[DFT (LDA)] In3Ni2 [No. 164]: volume per atom = 16.9 Å³/atom [measured: volume = 17.65 Å³/atom (diffraction)]
[LDA (VWN)] SrAu3Ag2 [P6/mmm]: mean density of states in a window of roughly ±0.2 eV centred on EF = 0.406 states/eV per atom
[DFT-r2SCAN] BiInSn [No. 8]: volume per atom = 28.5 Å³/atom
[DFT-PBEsol] Nb5Pb [No. 65]: mean density of states in a window of roughly ±0.2 eV centred on EF = 0.841 states/eV per atom, G_VRH = 54.99 GPa, VRH-averaged elastic modulus E = 148.9 GPa, νH = 0.354, vL (polycrystal) = 4.900 km/s, shear sound speed (polycrystalline) = 2.331 km/s
[vdW-DF2] In6P5Sb [No. 21], on the lattice of In6P5As: calculated Eg = 0.21 eV [measured: In6P5Sb (alloy, F-43m): band gap = 1.03 eV (film, 10 K, fit to optical absorption spectrum)]
[DFT-HSE06] L12 TiPd3 [Pm-3m], +3% uniaxial strain along [111] (remark: without LO-TO splitting): top zone-centre optical mode = 229 1/cm
[rVV10] F4N2V [No. 2] (remark: doubtful): volume per atom = 15.3 Å³/atom
[r2SCANh] HgSe [No. 62]: calculated Eg = 0.91 eV [measured: HgSe (F-43m): band gap = 0.0 eV (zero-gap material)]
[r2SCAN+rVV10] GaPW2 [No. 99]: ΔHf = -0.08 eV atom⁻¹
[DFT-PBEsol] K2RbSc3Se6 [Cm] (remark: doubtful): direction-averaged hole mass mh (harmonic mean) = 0.435 mₑ
[DFT-HSE06] AsGe2Mg2P3 [No. 5]: calculated Eg = 2.03 eV
[MS-B86bl] GeK2MgS3Se [No. 8]: volume per atom = 26.6 Å³/atom
[DD-r2SCANH] Y3BiO7 [Cmcm]: calculated Eg = 3.66 eV
[DFT-HSE06] ScAlB4 [P6/mmm], 2 + 2 superlattice: calculated Eg = 0.00 eV
[r2SCAN+D3(BJ)] Cu2S4V [No. 111], +2.4% biaxial strain in the (001) plane (remark: doubtful): lowest q = 0 optical phonon frequency ν_opt (minus sign if imaginary) = 83.03 1/cm
[PET-OMat-S (machine-learned potential)] AgIrTi4 [No. 123]: ΔHf = -0.38 eV atom⁻¹
[DFT-r2SCAN] Cl3PZn3 [No. 6]: ⟨dNN⟩ (Zn site, 4-fold coordination) = 2.364 Å
[DFT-PBEsol] Au2CuAl [P4/mmm]: bulk modulus = 158 GPa
[r2SCAN+rVV10] CdSeSn4Te4 [No. 107]: ΔHf = -0.32 eV atom⁻¹
[DFT-HSE06] Ba2Cd3Ge4Mg [No. 21], +1% biaxial strain in the (001) plane: calculated Eg = 0.00 eV
[DFT-HSE06] Ca4F4OS [No. 12]: calculated smallest direct gap = 5.475 eV
[DFT-r2SCAN] Al2Ga3N3P2 [No. 160]: mean density of states in a window of roughly ±0.2 eV centred on EF = 0.055 states/eV per atom
[PET-OMAD-S (machine-learned potential)] ZnBr3 [C2]: G_VRH = 3.67 GPa, VRH-averaged elastic modulus E = 8.80 GPa, νH = 0.198, vL (polycrystal) = 1.592 km/s, shear sound speed (polycrystalline) = 0.978 km/s, Debye characteristic temperature from elastic data = 100.2 K
[DFT-PBEsol] Sr2FeAgO6 [R-3]: lowest q = 0 optical phonon frequency ν_opt (minus sign if imaginary) = 32.33 1/cm